Computed values

At the DFT (PBEsol) level, intermetallic Ni₄AgPdSn₈ (C2/m, #12) (-3% biaxial strain in the (001) plane) shows a N(E) within ~0.4 eV of EF of 0.349 states/eV per atom and a mean in-plane stress σ∥ (positive = tensile) of -5.141 GPa.
At the DFT (PBEsol) level, Ge₂Pd₂Ru₅Si₂ (P3m1, #156) shows a N(E) within ~0.4 eV of EF of 0.700 states/eV per atom.
According to r2SCAN meta-GGA, ordered Hf₀.₅Ti₀.₅Pd₃ (P4/mmm, #123) (remark: doubtful: the average over energy may be far from the value at the Fermi level itself, and can even change the other way) has a N(E) within ~0.4 eV of EF of 0.616 states/eV per atom.
According to TM, Al₄As₃Ga₂N₃ (P3m1, #156) has a N(E) within ~0.4 eV of EF of 0.078 states/eV per atom.
According to vdW-DF3-opt2, Hf2NiCu3AlGa (P3m1) has a N(E) within ~0.4 eV of EF of 0.439 states/eV per atom.
At the DFT (PBEsol) level, As₃Ba₇N₂ (I4/mmm, #139) shows a N(E) within ~0.4 eV of EF of 0.505 states/eV per atom.
At the rev-vdW-DF2 level, PtS₂Se₆Zr₃ (P2/m, #10) shows a N(E) within ~0.4 eV of EF of 0.184 states/eV per atom.
According to HSE06 hybrid DFT, BiCo₂Cu₂In₂Sb (P1, #1) (P1 order with 67% unlike pairs) has a N(E) within ~0.4 eV of EF of 0.360 states/eV per atom.
At the DFT (PBEsol) level, FeTi2S4 (F-43m) (+3% biaxial strain in the (111) plane) shows a N(E) within ~0.4 eV of EF of 0.924 states/eV per atom, a highest spin magnetic moment among all atomic sites of 2.564 μB, a strain-induced change in total energy of 13.80 meV per atom and a mean in-plane stress σ∥ (positive = tensile) of 4.424 GPa.
At the r2SCAN meta-GGA level, V9Mo4 (R-3m) shows a N(E) within ~0.4 eV of EF of 0.890 states/eV per atom.
At the r2SCAN meta-GGA level, intermetallic EuMg₂ (P6/mmm, #191) shows a N(E) within ~0.4 eV of EF of 1.635 states/eV per atom, a near-EF spin polarization of 61.66 % and a highest spin magnetic moment among all atomic sites of 6.653 μB.
According to r2SCAN meta-GGA, Ca₃GeNi₇Si (R-3m, #166) (R-3m order with 100% unlike pairs) has a N(E) within ~0.4 eV of EF of 0.548 states/eV per atom and an E − E(R3m ordering) of 0.064 meV per atom.
According to r2SCAN meta-GGA, Ti2RhNiAg2Al2 (P-4m2) has a N(E) within ~0.4 eV of EF of 0.601 states/eV per atom.
At the r2SCAN meta-GGA level, BiCu₆SbSe₈ (Amm2, #38) (+1.2% biaxial strain in the (001) plane) (remark: doubtful: the average over energy may be far from the value at the Fermi level itself, and can even change the other way) shows a N(E) within ~0.4 eV of EF of 0.553 states/eV per atom.
At the r2SCAN meta-GGA level, BrCl₂Cu₃Te₆ (P1, #1) shows a N(E) within ~0.4 eV of EF of 0.251 states/eV per atom.
At the r2SCAN meta-GGA level, Au2FeGeSe4 (Pmn21) (remark: not the ground state) shows a N(E) within ~0.4 eV of EF of 0.282 states/eV per atom, a near-EF spin polarization of -27.99 % and a highest spin magnetic moment among all atomic sites of 3.163 μB.
According to MS-PBEl, Ca₂RuO₄ (calcium ruthenium oxide) (Cmce, #64) (at 16 GPa) has a N(E) within ~0.4 eV of EF of 0.276 states/eV per atom, a near-EF spin polarization of -8.95 % and a highest spin magnetic moment among all atomic sites of 1.250 μB. When Ca2RuO4 (S-Pbca (insulating)) at ambient pressure is measured, the ordered moment is 1.3 μB (for Ru, neutron powder diffraction).
According to OFR2, Li₇Mn₅O₁₂ (lithium manganese oxide) (P2/m, #10) has a N(E) within ~0.4 eV of EF of 0.231 states/eV per atom, a near-EF spin polarization of -98.97 % and a highest spin magnetic moment among all atomic sites of 2.317 μB.
According to r2SCAN meta-GGA, AlCo₂Rh₂Ti₂Zn (Imma, #74) has a N(E) within ~0.4 eV of EF of 0.556 states/eV per atom and an E − E(P-4m2 ordering) of -10.21 meV per atom.
At the DFT (PBEsol) level, HgPbSeTe (P3m1, #156) (on the lattice of CdHgSeTe) shows a N(E) within ~0.4 eV of EF of 0.328 states/eV per atom.
At the r2SCAN meta-GGA level, Ba₃ScMn₂O₉ (barium scandium manganese oxide) (P-3m1, #164) shows a N(E) within ~0.4 eV of EF of 0.776 states/eV per atom and a highest spin magnetic moment among all atomic sites of 2.671 μB.
At the DFT-LDA level, ordered Hf₀.₁₂₅Zr₀.₁₂₅Ti₀.₇₅N (Fmmm, #69) (+3% shear strain between [100] and [010]) shows a N(E) within ~0.4 eV of EF of 0.402 states/eV per atom.
According to HSE06+D3(BJ), C₁₈H₈N₄Se₂ (C2/m, #12) has a N(E) within ~0.4 eV of EF of 0.056 states/eV per atom.
According to vdW-DF3-opt2, Ta₃O₈ (tantalum oxide) (Pmma, #51) (+1.5% uniaxial strain along [010]) has a N(E) within ~0.4 eV of EF of 0.431 states/eV per atom.
According to mBEEF, ordered Zr₀.₅Ti₀.₅N (Cm, #8) has a N(E) within ~0.4 eV of EF of 0.393 states/eV per atom.
At the r²SCAN+SOC level, intermetallic MnPt₉Au₂ (P4/mmm, #123) shows a N(E) within ~0.4 eV of EF of 0.828 states/eV per atom, a highest spin magnetic moment among all atomic sites of 3.990 μB and a largest magnitude of the atomic orbital moment μL of 0.019 μB.
At the DFT (PBEsol) level, NiFe6Ge6 (Immm) shows a N(E) within ~0.4 eV of EF of 0.841 states/eV per atom, a near-EF spin polarization of -50.45 % and a highest spin magnetic moment among all atomic sites of 1.490 μB.
At the revTPSS level, Co₂B (cobalt boride) (I4/mcm, #140) shows a N(E) within ~0.4 eV of EF of 0.900 states/eV per atom, a near-EF spin polarization of -52.94 % and a highest spin magnetic moment among all atomic sites of 1.174 μB. Experimentally, it has an ordered moment of 0.76 μB (tetragonal I4/mcm, for Co, magnetization).
According to r2SCAN meta-GGA, ordered Ta₁.₅Nb₀.₅Si (Cmcm, #63) has a N(E) within ~0.4 eV of EF of 0.566 states/eV per atom.
According to r2SCAN meta-GGA, Zr₃W₃C₅ (zirconium tungsten carbide) (Cm, #8) has a N(E) within ~0.4 eV of EF of 0.360 states/eV per atom.
At the HSE12s level, NbSe₃TeZr (Pm, #6) (+1.5% biaxial strain in the (001) plane) shows a N(E) within ~0.4 eV of EF of 0.449 states/eV per atom.
According to r²SCAN+SOC, GeSiY (P-6m2, #187) (P-6m2 order with 33% unlike pairs) (remark: doubtful) has a N(E) within ~0.4 eV of EF of 0.507 states/eV per atom.